[PET-OMat-S (machine-learned potential)] orthorhombic MgZn₄S₃Te₂ in #44, -2% strain applied along the [100] axis: volume per atom = 24.2 Å^3/atom
[HSE12s] C40 tantalum digermanide, under 20 GPa pressure: volume per atom = 14.5 Å^3/atom [experimental value: TaGe2 (P6222) at ambient pressure: volume = 15.79 Å³/atom (diffraction)]
[AM05] tetragonal LaCoAl₅ in #123: volume per atom = 18.1 Å^3/atom
[LDA] cubic K₃TaS₄ in #217: volume per atom = 26.2 Å^3/atom [experimental value: K3TaS4 (Pnma): volume = 29.71 Å³/atom (293 K, diffraction)]
[r²SCAN] Be5MgS4Te2 in P3m1: volume per atom = 18.5 Å^3/atom
[rMS-RPBEl] Ca2Au in Cmce, +1% uniaxial strain along [100]: volume per atom = 36.1 Å^3/atom
[PET-MAD-S 1.6 (machine-learned potential)] Ta2Ge in I4/mmm: volume per atom = 17.2 Å^3/atom
[r2SCAN+D3(BJ)-ATM] orthorhombic Ag₂Al in #65: volume per atom = 16.3 Å^3/atom